Simulation summary

Cd4SSe2Te [P3m1], -2% biaxial strain in the (0001) plane by PET-OMAD-S (machine-learned potential) (remark: without LO-TO splitting) → highest Γ-point phonon frequency 272 cm⁻¹
SnSi5Ge6 [Pm] by GFN1-xTB (tight binding) (remark: without LO-TO splitting) → highest Γ-point phonon frequency 344 cm⁻¹
ZrPI, sheet, biaxially strained in plane by +3% by PET-MAD-S 1.6 (machine-learned potential) (remark: without LO-TO splitting) → highest Γ-point phonon frequency 287 cm⁻¹
ordered Sn0.5Ge0.5 [Fm-3m] by DFT (LDA) (remark: without LO-TO splitting) → highest Γ-point phonon frequency 140 cm⁻¹
CuAu-I ordered Ga0.5In0.5As [P-4m2], -0.5% (001) biaxial strain by DFT-PBEsol (remark: without LO-TO splitting) → highest Γ-point phonon frequency 240 cm⁻¹
TiAl [P-6m2] by optB86b-vdW (remark: without LO-TO splitting) → highest Γ-point phonon frequency 340 cm⁻¹
TaTiSi2 [Cmmm], -1% (001) biaxial strain by PET-OMat-S (machine-learned potential) (remark: without LO-TO splitting) → highest Γ-point phonon frequency 378 cm⁻¹
HfTaN2 [P-6m2], external pressure of 4 GPa by SevenNet-0 (machine-learned potential) (remark: without LO-TO splitting) → highest Γ-point phonon frequency 647 cm⁻¹
ordered Sn0.5Si0.5C [P-4m2] by rSCAN (remark: without LO-TO splitting) → highest Γ-point phonon frequency 723 cm⁻¹
NiAs-type CuSn by DFT-PBE (remark: without LO-TO splitting) → highest Γ-point phonon frequency 215 cm⁻¹
Li3VO4 [Pmn21], +0.75% biaxial strain in the (001) plane by DFT-PBEsol (remark: without LO-TO splitting) → highest Γ-point phonon frequency 841 cm⁻¹ [experiment: unstrained Li3VO4 (Pmn21): highest zone-centre phonon 884 cm⁻¹ (powder, infrared absorption)]
Cr3Si-type V3As by PET-OMat-S (machine-learned potential) (remark: without LO-TO splitting) → highest Γ-point phonon frequency 269 cm⁻¹
HfZr [P-6m2], +2% biaxial strain in the (0001) plane by DFT (LDA) (remark: without LO-TO splitting) → highest Γ-point phonon frequency 148 cm⁻¹
NiAs-type NiBi [P63/mmc], uniaxially strained by -1% along [0001] by DFT-r2SCAN (remark: without LO-TO splitting) → highest Γ-point phonon frequency 218 cm⁻¹
ordered Zr0.25Ti0.75O2 [P2], external pressure of 5 GPa by DFT-PBEsol (remark: without LO-TO splitting) → highest Γ-point phonon frequency 813 cm⁻¹
MoSSe, sheet, lattice fixed to that of GeSSe by PW91 (remark: without LO-TO splitting) → highest Γ-point phonon frequency 306 cm⁻¹